crystal	space group	case	method	remark	result	expt.
bare (110)-oriented molybdenum surface	-	C atom (bonded to O and Ru, and to 3 Mo of the surface) of intact adsorbed RuCpEt(CO)2, adsorbate coverage of 0.89 per nm²	r²SCAN ΔSCF on r²SCAN+rVV10 geometries	its lab check passed, but had no case like this	C 1s core-level binding energy relative to EF (calibrated against one experimental peak) 284.64 eV	-
polar orthorhombic (Pca21) HfO2 with Ca on 3.12% of the cation sites and compensating vacancies on 1.56% of the O sites	-	(111) film at +1% biaxial strain, one quasi-random Hf31CaO63 cell	r2SCAN	not checked against measurements	lattice parameter a 5.274 Å; unit-cell edge b 5.056 Å; lattice parameter c 5.094 Å	-
gaseous InClBr2	-	name: dibromochloroindium	ωB97X-D3(BJ)	-	Hirshfeld partial charge on indium 0.59 e; Hirshfeld partial charge on chlorine -0.23 e; Hirshfeld charge per Br atom -0.18 e	-
SiMe4 adsorbed on 4H-SiC(0001), with one OH on each top Si atom	-	coverage 1.02 × 10¹⁴ cm⁻², molecular state	r²SCAN+rVV10	an idealized termination	adsorbate charge state from Bader charge analysis (net charge, electron gain negative) 0.01 e; adsorption-induced vacuum level shift 0.03 eV	-
Li2CuP	P63/mmc, no. 194	-	r2SCAN	-	lattice parameter a 3.996 Å; c 7.734 Å	a = 4.048, c = 7.709 Å (150 K, diffraction)
Nb	Im-3m	free-standing 1.09 nm diameter [110] nanowire, 24 atoms per repeat	PBEsol + non-self-consistent spin-orbit coupling on rescaled r²SCAN geometries	functionals differ widely on its moments	density of states at the Fermi level 0.903 states/(eV atom)	-
Ge_Si defect 0.5 Å beneath the Si/Ti-terminated (131) surface of C54 TiSi2	-	axis convention a < b < c	rev-vdW-DF2	run without spin, though it may be magnetic	signed vertical distance of Ge above the clean slab's top atoms -0.43 Å; Ge off-centering distance 0.13 Å; Ge–Si NN distance 2.56 Å; Ge–Ti NN distance 2.59 Å; net Bader charge of Ge -0.50 e; maximum host-atom displacement 0.11 Å	-
reaction Ru(acac)2(CO)2* → Ru(CH3C(O)CHC(CH2)O)(acac)(CO)2* + H* on Ru(0001)	-	acac: acetylacetonate	rev-vdW-DF2	this method missed its lab check	barrier height from the adsorbed reactant to the transition state 0.04 eV; apparent activation energy relative to the gas-phase reactant -2.84 eV	-
a free-standing (111) film of 5 cation layers cut from polar orthorhombic (Pca21) HfO2	-	polar axis c, in-plane lattice relaxed, with areas as cut, with 1 × (OH⁻ added on the positive face and H⁺ added on the negative face) per 45 Å² cell	r²SCAN+rVV10	not checked against measurements	average bond length d_avg in cation layer 1 counted from the face on the positive side of the polarization 2.131 Å; average bond length d_avg in cation layer 2 counted from the face on the positive side of the polarization 2.123 Å; average bond length d_avg in cation layer 3 counted from the face on the positive side of the polarization 2.121 Å; average bond length d_avg in cation layer 4 counted from the face on the positive side of the polarization 2.120 Å; average bond length d_avg in cation layer 5 counted from the face on the positive side of the polarization 2.099 Å	-
gas-phase dissociative ionization e⁻ + EtSH → C2H5 + SH⁺ + 2 e⁻	-	parent molecule: ethanethiol	CCSD(T)//ωB97X-D3(BJ)	not checked against measurements	thermodynamic threshold (T = 0 K) 13.44 eV	-
Ir(OH)2⁺ + OH⁻ channel in the electron-impact ion-pair dissociation of gas-phase Ir(OH)3	-	-	CCSD(T)//ωB97X-D3(BJ)	not checked against measurements; includes a large, rough spin-orbit shift	thermodynamic threshold (T = 0 K) 9.92 eV	-
aqueous cleavage of the Si-N bond of Si(NH2)3-NHSiH3 (a cluster model of silicon nitride) by acetic acid	-	3 extra explicit H2O, [etchant] = 1 M, associative pathway	ωB97M-V/C-PCM//B3LYP-D4	this method missed its lab check; the change with temperature is unreliable; probably overstates the barrier, as another protonated group would leave first; ωB97M-V's Si-N barriers are far below those from measured etch rates	log10 of the Eyring rate constant per bond (s⁻¹) at 80 °C and 1 M etchant -1.7	-